Computed values

GLLB-SC gives wurtzite MgSe a CBM effective mass of 0.24 m_0.
Measurements on EuAgAs (P63/mmc) find a volume of 23.86 Å³/atom (diffraction). DFT (PBEsol) predicts that EuAgAs (space group P63/mmc) has a volume per atom of 22.2 Å3/atom.
When ClIn (P213) is measured, the volume is 29.56 Å³/atom (diffraction). DFT (PBEsol) gives ClIn (space group Fm-3m, No. 225) a volume per atom of 30.8 Å3/atom.
DFT (PBEsol) predicts that Ba2CuLiO4 (space group P4/mmm, No. 123) (remark: doubtful: the gap is so narrow that the bands may be inverted) has a CBM effective mass of 1.39 m_0.
DFT (PBEsol) predicts that AuCaCoGeSi (space group Imm2, No. 44) ((3,3) superlattice) has a total magnetic moment per atom of 0.23 μB/atom.
rVV10 predicts that ordered Si0.5Ge0.5S2 (space group P2_1, No. 4) has a computed E_g of 2.11 eV.
DFT (PBEsol) gives GePtSi (space group P4/nmm, No. 129) ((1,1) superlattice) a volume per atom of 17.0 Å3/atom.
HSE06 hybrid DFT predicts that AlHfNTiZr (space group Pmma, No. 51) ((2,2) superlattice) has an E_f of -1.04 eV per atom.
HSE06 hybrid DFT gives ordered Si0.5Sn0.25Ge0.25 (space group P-4m2, No. 115) ((2,2) superlattice) a computed E_g of 0.90 eV.
HSE06 hybrid DFT predicts that Hg2Mg4S2SeTe3 (space group Cm, No. 8) has an E_f of -0.90 eV per atom.
Experiment gives CaO4Se (phase not stated) a formation enthalpy of -265.25 kcal/mol, or -1.9171 eV/atom (298 K). DFT (PBEsol) predicts that scheelite-type CaO4Se has an E_f of -1.74 eV per atom.
r2SCAN meta-GGA predicts that Ag2BaPd (space group Cmcm, No. 63) has an E_f of -0.32 eV per atom.